First-principles data

1. Zr-Ru-Co-Al compound ZrRuCoAl in F4̄3m: vdW-DF2 computed bandgap energy 0.00 eV
2. Sr3NiN2O in P4/mmm, +0.75% biaxial strain in the (001) plane: EV93 magnetization M 0.00 μB/atom
3. Ba3In2As2P2 in Cm, +0.75% biaxial strain in the (001) plane: GW (G₀W₀@r²SCAN) computed bandgap energy 0.72 eV
4. Y-Zr-Al compound YZr₂Al₄ in I4/mmm: MACE-MPA-0 (machine-learned potential) (remark: without LO-TO splitting) ω_max(Γ) 275 cm-1
5. rubidium telluride RbTe in Pbam: B3LYP computed bandgap energy 2.02 eV
6. Ag-Cu-In compound Ag₂CuIn in P3m1: PET-MAD-S 1.6 (machine-learned potential) volume per atom 17.4 Å^3/atom
7. lanthanum chromium ruthenium phosphide La₂CrRu₃P₄ in P4̄m2: LAK (remark: doubtful) electronic DOS in a window of about ±0.2 eV centered on the Fermi energy 0.495 states/eV per atom, spin polarization ratio near the Fermi energy -1.16 %, highest spin magnetic moment among all atomic sites 3.415 μ_B
8. C₄₀H₂₄S₂ in P1̄: LDA computed smallest direct gap 0.795 eV; vs expt.: C40H24S2 (P-1): optical gap = 1.81 eV (film, UV-vis absorption onset)
9. Mg-Sc-Hf-Zr compound Mg₄Sc₆HfZr in I4/mmm, +1% equibiaxial strain in (001): HSE06 volume per atom 23.8 Å^3/atom
10. Ag-Zn compound Ag₃Zn in Pm3̄m, cell parameters taken from Ag₃Hg: PBEsol (remark: without LO-TO splitting) ω_max(Γ) 135 cm-1
11. lanthanum niobium boride LaNbB₄ in P6/mmm: HSE06 computed bandgap energy 0.00 eV
12. La-Sn compound LaSn in Pm3̄m: HSE06 volume per atom 31.1 Å^3/atom
13. bromoform (CHBr₃) in P6₃: MVS electron effective mass 1.51 m_e
14. cadmium manganese sulfide CdMnS₂ in Cm, +0.5% equibiaxial strain in (100): SCAN highest spin magnetic moment among all atomic sites 4.301 μ_B
15. Ge₂AlTaO₆ in R3̄, R3̄-ordered, unlike-pair fraction 100%: HSEsol computed bandgap energy 3.05 eV
16. samarium cobalt silicide SmCoSi in P4/nmm, under an applied pressure of 3 GPa: PBEsol computed bandgap energy 0.00 eV